When AlInN3Sc in P3m1 (-1% biaxial strain in the (0001) plane) is calculated with GW (G0W0@PBE), the calculated energy band gap is 2.79 eV.

We ran HSE06 on 2H-GeSi (+2.4% biaxial strain in the (0001) plane) and found that its calculated energy band gap is 0.66 eV. When Si0.5Ge0.5 (alloy, amorphous) is measured, the optical gap is 1.45 eV (film, hydrogenated a-Si,Ge:H, about 50 at.% Ge, glow discharge, Tauc plot).

We ran PBE0@PBE on AgI in Fm-3m and found that its calculated energy band gap is 2.51 eV. In the lab, AgI (P63mc) shows a band gap of 2.8 eV.

When wolframite-type O4ScTa is calculated with r2SCAN, the calculated energy band gap is 4.67 eV.

We ran HSE06 on cubic Ag2O and found that its calculated energy band gap is 1.20 eV. In the lab, Ag2O (Pn-3m) shows a band gap of 1.2 eV.

We ran PBE0@PBE on chalcopyrite BeN2Si (+1.2% uniaxial strain along [001]) and found that its calculated energy band gap is 5.55 eV.

We ran optB86b-vdW on STe2V2 in P-6m2 (spins alternating (0001) planes) and found that its calculated energy band gap is 0.00 eV.

We ran HSE06@PBE on MgO2Zn in P4/nmm and found that its calculated energy band gap is 3.62 eV. In experiments on Mg0.5Zn0.5O (alloy), the band gap is 4.5 eV (film, metastable solid solution).

We ran PBEsol on CoCu3 in Cmmm (+3% biaxial strain in the (001) plane, other dimensions held) and found that its calculated energy band gap is 0.00 eV.

We ran GLLB-SC on rutile O2Ti in P4_2/mnm and found that its calculated energy band gap is 3.74 eV. As measured, it has a band gap of 3.0 eV (rutile).

When O5Ta2 in Pbam is calculated with vdW-DF2, the calculated energy band gap is 2.88 eV. In experiments on O5Ta2 (phase not stated), the band gap is 4.0 eV (n-type).

When a two-dimensional structure of S2Zr is calculated with PBE, the calculated energy band gap is 1.19 eV.

When MoSe4Sn in P-6m2 is calculated with HSEsol, the calculated energy band gap is 0.00 eV.

When Al2CuNi in P4/mmm (+2% biaxial strain in the (001) plane) is calculated with TPSS, the calculated energy band gap is 0.00 eV.

When GeO4Si in Cmmm is calculated with GW (G0W0@PBE), the calculated energy band gap is 5.17 eV.

We ran PBE on N8NbTi7 in C2/m and found that its calculated energy band gap is 0.00 eV.

We ran HSE06@PBE on GaAl2P3 in Cc and found that its calculated energy band gap is 2.36 eV.

We ran r2SCAN on AgBiCuNi in F-43m (on the lattice of AgCuNiSn) and found that its calculated energy band gap is 0.00 eV.

When monoclinic O2Zr is calculated with HSE06@PBE, the calculated energy band gap is 5.58 eV. Experimentally, it has a band gap of 5.83 eV (monoclinic, direct).

When PtCoGeSi in Pmn21 is calculated with r2SCAN, the calculated energy band gap is 0.00 eV.

We ran PBE on Se in P3_121 (at 4 GPa) (remark: doubtful: the gap is so narrow that the bands may be crossed or inverted) and found that its calculated energy band gap is 0.09 eV. Experimentally, Se (grey (trigonal), P3121) at ambient pressure has a band gap of 1.8 eV.

When matlockite ClFPb (-3% uniaxial strain along [001]) is calculated with LDA, the calculated energy band gap is 3.26 eV. When unstrained ClFPb (P4/nmm) is measured, the band gap is 5.2 eV (single crystal, reflection spectroscopy).

When beta-Ag3O4V is calculated with HSEsol, the calculated energy band gap is 1.90 eV.

When AlF6Ga in R-3 is calculated with PBEsol, the calculated energy band gap is 5.69 eV.